{"compound": "BaBiF₆", "space_group": "R3̄, No. 148", "method": "HSE06", "theoretical smallest direct gap [eV]": 1.63}
{"compound": "CsRuO₃", "space_group": "Pbcm, No. 57", "method": "r2SCAN", "net magnetic moment μ [Bohr magnetons per atom]": 0.6}
{"compound": "Na₃CeF₇", "space_group": "Cm, No. 8", "method": "HSE06", "theoretical smallest direct gap [eV]": 5.13}
{"compound": "Rb₂NiAs₂", "space_group": "Pnma, No. 62", "method": "r2SCAN", "volume [Å³/atom]": 30}
{"compound": "C₂H₅SCl", "space_group": "P2₁, No. 4", "method": "r²SCAN+D4", "volume [Å³/atom]": 12}
{"compound": "GeB₂O₃F₂", "space_group": "P31m, No. 157", "method": "r2SCAN", "net magnetic moment μ [Bohr magnetons per atom]": 0.0}
{"compound": "YMg₂Si₂", "space_group": "P4/mmm, No. 123", "method": "r2SCAN", "net magnetic moment μ [Bohr magnetons per atom]": 0.0}
{"compound": "Li2MnCrO4", "space_group": "C2/m", "system": "start: r²SCAN", "method": "G0W0@r²SCAN", "QP gap E_g from r2SCAN-based G0W0 [eV]": 2.37, "smallest same-spin direct gap from G0W0 on top of r²SCAN [eV]": 2.40, "energy separation between spin-up and spin-down conduction band edges from one-shot GW on r2SCAN [eV]": 0.00, "exchange splitting of the valence band maximum from G₀W₀ on top of r²SCAN [eV]": 0.00}
{"compound": "Cs₂PdSb₂", "space_group": "Cmcm, No. 63", "method": "HSEsol", "heat of formation [eV/atom]": -0.6}
{"compound": "Cs₃Pd₆S₈", "space_group": "Amm2, No. 38", "method": "r2SCAN", "theoretical band gap E_g [eV]": 0.0}
{"compound": "LiSnF₃", "space_group": "R3m, No. 160", "system": "compare: mixture", "method": "LDA", "LDA equilibrium volume [Å³/atom]": 11.96, "formation energy in the local density approximation [eV/atom]": -2.711}
{"compound": "Ba₂SiSe₄", "space_group": "P2₁/m, No. 11", "experimental value": "density 4.9 g/cm³ (monoclinic, calculated from X-ray cell)", "method": "PBE", "volumetric mass density [g cm⁻³]": 4.68, "energy above the convex hull of competing phases [meV atom⁻¹]": -92, "cohesive energy per atom [eV/atom]": 4.17}
{"compound": "La₃Pd₄Ge₄", "space_group": "Immm, No. 71", "method": "r2SCAN", "volume [Å³/atom]": 21}
{"compound": "Ra2FeGeO6", "space_group": "Pmc21", "method": "r²SCAN+U", "volume [Å³/atom]": 17}
{"compound": "Ag₂V₂F₁₅", "space_group": "P2/m, No. 10", "method": "r²SCAN+U", "maximum on-site magnetic moment [Bohr magnetons]": 0.69, "μ_0M_s [T]": 0.03, "magnitude of the spin polarisation P at the Fermi energy [%]": 100, "min(E_non-FM) − E_FM [meV per magnetic atom]": 5}
{"compound": "Dion–Jacobson CsBa₂Ta₃O₁₀", "method": "HSE06", "theoretical band gap E_g [eV]": 3.4}
{"compound": "Li₅Tl", "space_group": "F4̄3m, No. 216", "method": "r2SCAN", "volumetric mass density [g cm⁻³]": 3.57, "cohesive energy per atom [eV/atom]": 1.76, "DOS at the Fermi level [per eV per atom]": 0.34}
{"compound": "CsWNF₄", "space_group": "P4cc, No. 103", "method": "r2SCAN", "theoretical smallest direct gap [eV]": 3.05}
{"compound": "PtBr₄ (platinum(IV) bromide)", "space_group": "P2/c, No. 13", "method": "r²SCAN+D4", "net magnetic moment μ [Bohr magnetons per atom]": 0.0}
{"compound": "Cs₄Cu₂Cd₅Se₈", "space_group": "I222, No. 23", "method": "HSE06", "theoretical band gap E_g [eV]": 1.8}
{"compound": "NaBO₂ (sodium metaborate)", "space_group": "P2₁/c, No. 14", "experimental value": "NaBO2 (R-3c): volume 11.08 Å³/atom (diffraction)", "method": "r2SCAN", "volume [Å³/atom]": 11}
{"compound": "RhTe", "space_group": "P63/mmc", "method": "PBE", "bulk elastic modulus [GPa]": 125}
{"compound": "HgF4", "space_group": "P21/c", "method": "optB86b-vdW", "volumetric mass density [g cm⁻³]": 6.37}
{"compound": "RuBe₃", "space_group": "Fm3̄m, No. 225", "method": "r2SCAN", "volume [Å³/atom]": 9}
{"compound": "KSrTiNbO₆", "space_group": "P4mm, No. 99", "method": "r2SCAN", "heat of formation [eV/atom]": -3.1}
{"compound": "La2Mn2Si2N", "space_group": "C2/m", "method": "r2SCAN", "heat of formation [eV/atom]": -0.9}
{"compound": "Zr₃MoO₉", "space_group": "P3̄, No. 147", "method": "r²SCAN+rVV10", "volume [Å³/atom]": 15}
{"compound": "Rh3Hg4Tl2", "space_group": "I4/mcm", "method": "r2SCAN", "shear modulus μ [GPa]": 37, "modulus of elasticity [GPa]": 98}
{"compound": "Li₇N₂F", "space_group": "R3m, No. 160", "method": "PBEsol", "volumetric mass density [g cm⁻³]": 1.72}
{"compound": "LuOCl (lutetium oxychloride)", "space_group": "P4/nmm, No. 129", "method": "rev-vdW-DF2", "theoretical smallest direct gap [eV]": 4.97}
{"compound": "Ba₂SrHf₂O₇", "space_group": "I4/mmm, No. 139", "method": "PBE0", "theoretical smallest direct gap [eV]": 6.07, "volumetric mass density [g cm⁻³]": 7.42, "energy above the convex hull of competing phases [meV atom⁻¹]": 34}
{"compound": "AcI3", "space_group": "P63/m", "method": "PBEsol", "net magnetic moment μ [Bohr magnetons per atom]": 0.0}